First-principles data

crystal	symmetry	theory	result	experiment
nickel	Fm-3m	PBEsol	elastic modulus C12 185.3 GPa; elastic modulus C44 152.0 GPa; largest local magnetic moment (spin contribution) 0.709 μ_B; ν (Hill average) 0.294; longitudinal wave velocity of the polycrystalline aggregate 6.366 km s⁻¹; shear sound speed (polycrystalline) 3.441 km s⁻¹	C12 = 153 GPa (298 K), C44 = 130.9 GPa (single crystal, 4 K, 10 MHz pulse-echo), ordered moment = 0.6 μB (fcc, for Ni, 0 K, neutron diffraction), Poisson's ratio = 0.312 (293 K, unmagnetised, soft), longitudinal speed of sound = 5.6 km/s (approximate), transverse speed of sound = 3000 m/s (298 K)
cobalt metal	Fm-3m	PBEsol	elastic modulus C12 196.3 GPa; elastic modulus C44 163.7 GPa; largest local magnetic moment (spin contribution) 1.585 μ_B	C12 = 160 GPa (298 K), C44 = 92 GPa (298 K); Co (cubic close-packed (fcc), nanocrystalline, Fm-3m): ordered moment = 1.8 μB (film, 21.6 nm, for Co, 300 K, SQUID magnetometry)